Compound  Space group  System  Functional  Remark  Result  experiment
TlAlPAs  R3m  -  PBEsol+D3  -  lowest optical phonon at the zone centre (negative if imaginary) 44.60 cm⁻¹  -
tetragonal zircon bismuth orthovanadate  I4_1/amd  +1.2% uniaxial strain along [110]  DFT-PBE  -  volume 14.8 Å³ per atom  unstrained BiVO4 (I41/amd): volume = 14.63 Å³/atom (diffraction)
Rb2HgF4  I4/mmm  at 0.5 GPa  AM05  -  volume 20.0 Å³ per atom  -
TiSi4C5  R3m  -  r²SCANh  -  computed smallest direct gap 2.377 eV  -
LiLaTi2O6  I-42m  at 6 GPa  DFT-r2SCAN  -  volume 10.9 Å³ per atom  -
copper gallium oxide  Cmc2_1  +1.6% uniaxial strain along [001], other dimensions held  rev-vdW-DF2  doubtful  density of states within about 0.2 eV of the Fermi level 0.173 states/eV per atom  -
Si2CGe  P3m1  -  GFN1-xTB (tight binding)  -  density of states within about 0.4 eV of the Fermi level 0.076 states/eV per atom  -
W2MoSi6  C222  +1.5% biaxial strain in the (100) plane, other dimensions held  PET-OMAD-S (machine-learned potential)  -  lowest optical phonon at the zone centre (negative if imaginary) 136.8 cm⁻¹  -